DFT results

ZnCoPdO4 in Imma
functional: r2SCAN+U
gap slope with pressure: -1.9 meV/GPa
computed gap slope with log volume: 0.32 eV
computed least direct gap slope with log volume: 1.11 eV
log moment slope with log volume: 0.00
hydrostatic bulk modulus: 169 GPa

As2TeSe2 in C2/m
functional: r2SCAN+rVV10
gap slope with pressure: -118 meV/GPa
computed gap slope with log volume: 2.68 eV
computed least direct gap slope with log volume: 1.95 eV
hydrostatic bulk modulus: 22.8 GPa

YScOSe2 in P4/nmm
functional: DFT-r2SCAN
gap slope with pressure: -42.4 meV/GPa
computed gap slope with log volume: 3.28 eV
computed least direct gap slope with log volume: 4.23 eV
hydrostatic bulk modulus: 77.4 GPa

Pb5O4(SO4) in P21/c
functional: DFT-r2SCAN
gap slope with pressure: -33.0 meV/GPa
computed gap slope with log volume: 0.90 eV
computed least direct gap slope with log volume: 1.15 eV
hydrostatic bulk modulus: 27.3 GPa

V2SiO4 in Fd-3m
functional: r2SCAN+U
gap slope with pressure: -10.9 meV/GPa
computed gap slope with log volume: 2.23 eV
computed least direct gap slope with log volume: 2.23 eV
log moment slope with log volume: 0.28
hydrostatic bulk modulus: 204 GPa

tetragonal rutile VO2
functional: r2SCAN+U
gap slope with pressure: -4.6 meV/GPa
computed gap slope with log volume: 1.20 eV
computed least direct gap slope with log volume: 0.86 eV
log moment slope with log volume: 0.72
hydrostatic bulk modulus: 264 GPa
expt.: VO2 (monoclinic M1, P21/c): bulk modulus = 194 GPa (single crystal, 300 K, single-crystal XRD equation of state)

GeAsP in C2
functional: r2SCAN+rVV10
gap slope with pressure: 0.6 meV/GPa
computed gap slope with log volume: -0.01 eV
computed least direct gap slope with log volume: 0.90 eV
hydrostatic bulk modulus: 22.2 GPa

Y3Fe5O12 in Ia-3d
functional: r2SCAN+U
gap slope with pressure: -7.0 meV/GPa
computed gap slope with log volume: 1.15 eV
computed least direct gap slope with log volume: 1.88 eV
log moment slope with log volume: 0.10
hydrostatic bulk modulus: 165 GPa
expt.: bulk modulus = 161.5 GPa (garnet, single crystal, 296 K, from single-crystal stiffnesses)

Ag2AsPSe4 in P1
functional: r2SCAN+rVV10
gap slope with pressure: -94.3 meV/GPa
computed gap slope with log volume: 1.81 eV
computed least direct gap slope with log volume: 0.90 eV
hydrostatic bulk modulus: 19.2 GPa

BaSrTe2 in R-3m
functional: r2SCAN+rVV10
gap slope with pressure: -64.9 meV/GPa
computed gap slope with log volume: 2.23 eV
computed least direct gap slope with log volume: 1.92 eV
hydrostatic bulk modulus: 34.4 GPa

Co2Sn3Te3 in R-3
functional: DFT-r2SCAN
gap slope with pressure: 24.2 meV/GPa
computed gap slope with log volume: -1.93 eV
computed least direct gap slope with log volume: -2.31 eV
hydrostatic bulk modulus: 79.7 GPa

HfVF6 in Fm-3m
functional: r2SCAN+U
gap slope with pressure: -66.0 meV/GPa
computed gap slope with log volume: 5.49 eV
computed least direct gap slope with log volume: 4.82 eV
log moment slope with log volume: 0.07
hydrostatic bulk modulus: 83.2 GPa

La2O(CN2)2 in C2/c
functional: DFT-r2SCAN
gap slope with pressure: 3.5 meV/GPa
computed gap slope with log volume: -0.34 eV
computed least direct gap slope with log volume: -0.59 eV
hydrostatic bulk modulus: 98.4 GPa

CuSO4 in P21/m
functional: r2SCAN+rVV10
gap slope with pressure: -67.1 meV/GPa
computed gap slope with log volume: 1.71 eV
computed least direct gap slope with log volume: 1.87 eV
log moment slope with log volume: -0.05
hydrostatic bulk modulus: 25.5 GPa

3R-CuAlO2
functional: DFT-r2SCAN
gap slope with pressure: 18.8 meV/GPa
computed gap slope with log volume: -3.40 eV
computed least direct gap slope with log volume: 1.28 eV
hydrostatic bulk modulus: 181 GPa
expt.: bulk modulus = 200 GPa (high-pressure X-ray diffraction)

ZnTiF6 in R-3
functional: DFT-r2SCAN
gap slope with pressure: -87.2 meV/GPa
computed gap slope with log volume: 1.39 eV
computed least direct gap slope with log volume: 0.84 eV
hydrostatic bulk modulus: 15.9 GPa

KNd(SO4)2 in P21/c
functional: DFT-r2SCAN
remark: 4f levels left out
gap slope with pressure: 33.8 meV/GPa
computed gap slope with log volume: -1.42 eV
computed least direct gap slope with log volume: -1.52 eV
hydrostatic bulk modulus: 42.1 GPa

K2Ag2ThTe4 in C2/m
functional: r2SCAN+rVV10
gap slope with pressure: -84.3 meV/GPa
computed gap slope with log volume: 2.44 eV
computed least direct gap slope with log volume: 2.44 eV
hydrostatic bulk modulus: 29.0 GPa

La2Ni2O5 in C2/c
functional: r2SCAN+U
gap slope with pressure: -19.8 meV/GPa
computed gap slope with log volume: 2.59 eV
computed least direct gap slope with log volume: 1.74 eV
log moment slope with log volume: 0.85
hydrostatic bulk modulus: 131 GPa

HfFeRuGe in F-43m
functional: DFT-r2SCAN
gap slope with pressure: 3.2 meV/GPa
computed gap slope with log volume: -0.70 eV
computed least direct gap slope with log volume: -0.79 eV
hydrostatic bulk modulus: 220 GPa

CaTi2O4-type MgCr2O4
functional: r2SCAN+U
gap slope with pressure: 3.9 meV/GPa
computed gap slope with log volume: -0.78 eV
log moment slope with log volume: 0.21
hydrostatic bulk modulus: 202 GPa
expt.: bulk modulus = 185.4 GPa (with its pressure derivative fixed at 4, by x-ray diffraction under pressure)

Cs3Ga2F9 in P63/mmc
functional: DFT-r2SCAN
gap slope with pressure: 77.2 meV/GPa
computed gap slope with log volume: -1.90 eV
computed least direct gap slope with log volume: -1.11 eV
hydrostatic bulk modulus: 24.6 GPa

BaRh2F12 in P-1
functional: r2SCAN+rVV10
gap slope with pressure: -21.7 meV/GPa
computed gap slope with log volume: 0.62 eV
computed least direct gap slope with log volume: 0.71 eV
log moment slope with log volume: 0.04
hydrostatic bulk modulus: 28.5 GPa

Ca2Pb3(AsO4)3Cl in P63/m
functional: DFT-r2SCAN
gap slope with pressure: -34.9 meV/GPa
computed gap slope with log volume: 2.30 eV
computed least direct gap slope with log volume: 2.12 eV
hydrostatic bulk modulus: 65.8 GPa

Ca3B2S6 in C2/c
functional: DFT-r2SCAN
gap slope with pressure: -33.8 meV/GPa
computed gap slope with log volume: 1.51 eV
computed least direct gap slope with log volume: 1.64 eV
hydrostatic bulk modulus: 44.6 GPa

Mg(BF4)2 in C2/m
functional: r2SCAN+rVV10
gap slope with pressure: 143 meV/GPa
computed gap slope with log volume: -2.25 eV
computed least direct gap slope with log volume: -2.25 eV
hydrostatic bulk modulus: 15.7 GPa

SrEr2O4 in Pnma
functional: DFT-r2SCAN
remark: 4f levels left out
gap slope with pressure: -3.9 meV/GPa
computed gap slope with log volume: 0.50 eV
computed least direct gap slope with log volume: 0.50 eV
hydrostatic bulk modulus: 128 GPa

Sr4MnSn3O12 in Im-3m
functional: r2SCAN+U
gap slope with pressure: 49.7 meV/GPa
computed gap slope with log volume: -8.46 eV
log moment slope with log volume: 0.60
hydrostatic bulk modulus: 170 GPa

In3Al2F9 in R-3c
functional: DFT-r2SCAN
gap slope with pressure: -46.7 meV/GPa
computed gap slope with log volume: 0.71 eV
computed least direct gap slope with log volume: 0.64 eV
hydrostatic bulk modulus: 15.2 GPa

Sr2MnSnSe5 in Cmc21
functional: r2SCAN+rVV10
gap slope with pressure: -46.2 meV/GPa
computed gap slope with log volume: 1.73 eV
computed least direct gap slope with log volume: 1.92 eV
log moment slope with log volume: 0.12
hydrostatic bulk modulus: 37.5 GPa

C8H6Cl4CuN4 in P21/c
functional: r2SCAN+rVV10
gap slope with pressure: -20.1 meV/GPa
computed gap slope with log volume: 0.32 eV
computed least direct gap slope with log volume: 0.31 eV
log moment slope with log volume: 0.07
hydrostatic bulk modulus: 16.1 GPa

ZnCoMnF6 in P-31c
functional: r2SCAN+U
gap slope with pressure: -17.8 meV/GPa
computed gap slope with log volume: 1.68 eV
computed least direct gap slope with log volume: 1.68 eV
log moment slope with log volume: 0.05
hydrostatic bulk modulus: 94.3 GPa